{"formula": "Cu8Mg4Ge4AsTe15", "sg": "Cm, monoclinic", "xc": "HSEsol", "density [g/cm³]": 5.50, "energy above competing phases [meV/atom]": 39}
{"formula": "Mg2Rh3Bi", "sg": "P-3m1", "case": "neutral Mg vacancy", "xc": "r2SCAN", "change of the net moment by a vacancy [μB]": 0.00}
{"formula": "hafnium zirconium nitride (HfZrN2)", "sg": "R-3m, rhombohedral", "case": "Zn_i center", "xc": "r2SCAN", "remark": "with one N atom pushed out of its site, with the framework broken", "binding energy of one added Zn atom [eV]": -7.80}
{"formula": "chalcopyrite LiAlTe2", "xc": "HSE06+D3", "calculated band gap [eV]": 2.94}
{"formula": "Rb2Pt(BrO3)6", "sg": "R-3, rhombohedral", "xc": "r2SCAN", "density [g/cm³]": 4.34, "energy above competing phases [meV/atom]": 249, "cohesive energy [eV/atom]": 2.62}
{"formula": "BiScTe3", "sg": "R3m", "xc": "HSE06+D3", "calculated band gap [eV]": 0.74}
{"formula": "scandium aluminum nitride (ScAl3N4)", "sg": "Amm2, orthorhombic", "xc": "r2SCAN+rVV10", "shear modulus [GPa]": 87, "Young's modulus [GPa]": 227}
{"formula": "CaPtZn intermetallic", "sg": "Cmcm, orthorhombic", "case": "(001) surface", "xc": "r2SCAN", "work function [eV]": 3.59}
{"formula": "lanthanum yttrium titanium oxide (LaYTi2O6)", "sg": "Pmc21, orthorhombic", "xc": "r2SCAN+U", "bulk modulus [GPa]": 178}
{"formula": "Ag2CdSiO4", "sg": "I-4", "xc": "a learned potential, harmonic, on a structure that the potential relaxed and DFT didn't", "lowest optical phonon at Γ (negative if imaginary) by a learned potential [cm⁻¹]": 43, "highest phonon at Γ without the LO shift by a learned potential [cm⁻¹]": 874, "lowest phonon among the waves that double the cell (negative if imaginary) by a learned potential [cm⁻¹]": -100, "most imaginary phonon (negative, or 0 if there is none) by a learned potential [cm⁻¹]": -100, "top of the phonon spectrum by a learned potential [cm⁻¹]": 932}
{"formula": "Ac5C2Br9", "sg": "P-1, triclinic", "xc": "r2SCAN", "net moment [μB per atom]": 0.00}
{"formula": "ε-NiIn", "sg": "P6/mmm, hexagonal", "xc": "r2SCAN", "density [g/cm³]": 8.46, "energy above competing phases [meV/atom]": -33, "cohesive energy [eV/atom]": 3.75, "states at Fermi level [per eV per atom]": 0.42}
{"formula": "Fe7Si4O16(100) surface", "sg": "P21/c, monoclinic", "xc": "r2SCAN", "surface energy [J/m²]": 0.75}
{"formula": "hafnium ruthenium boride (HfRu3B)", "sg": "Pm-3m, cubic", "case": "(310) surface", "xc": "r2SCAN", "surface energy [J/m²]": 2.94}
{"formula": "Fe3Rh4Si", "sg": "R-3m", "xc": "r2SCAN", "shear modulus [GPa]": 35, "Young's modulus [GPa]": 100}
{"formula": "MnFe6Co intermetallic", "sg": "R-3m, rhombohedral", "xc": "r2SCAN", "density [g/cm³]": 7.78, "energy above competing phases [meV/atom]": 68, "cohesive energy [eV/atom]": 4.50, "states at Fermi level [per eV per atom]": 0.44}
{"formula": "Ca4As2Te", "sg": "I-42d, tetragonal", "xc": "r2SCAN+rVV10", "density [g/cm³]": 3.91, "energy above competing phases [meV/atom]": -12, "cohesive energy [eV/atom]": 4.05}
{"formula": "Pd4Cu3Si", "sg": "I4/mmm", "case": "(114) surface", "xc": "r2SCAN", "surface energy [J/m²]": 1.47}
{"formula": "Lu3Pd2Ga9 intermetallic", "sg": "Immm, orthorhombic", "case": "(011) surface", "xc": "r2SCAN", "surface energy [J/m²]": 1.10}
{"formula": "1H-CaAlSi", "xc": "RPBE", "adsorption energy of H by RPBE [eV]": -0.45}
{"formula": "LaRuGe", "sg": "P4/nmm", "case": "compare: mixture", "xc": "PBEsol", "band gap in PBEsol [eV]": 0.00}
{"formula": "titanium rhenium boride (Ti2ReB2)", "sg": "P4/mbm, tetragonal", "xc": "r2SCAN", "volume [Å³ per atom]": 11.1, "measured": "volume = 11.09 Å³/atom (diffraction)"}
{"formula": "Mn5Si4O14", "sg": "P-1", "xc": "r2SCAN+U", "largest atomic moment [μB]": 4.21, "magnetisation [T]": 0.00, "lead of parallel spins over the best other order [meV per magnetic atom]": -16}
{"formula": "tin oxide (Sn3O4)", "sg": "P21/c, monoclinic", "case": "Sb_Sn center", "xc": "r2SCAN+rVV10, against HSE06's band edges", "defect's deepest level, from the nearer band edge [eV]": 0.35, "dopant donor level below the conduction-band bottom [eV]": 0.35, "defect's acceptor level, above the valence-band top [eV]": 2.44}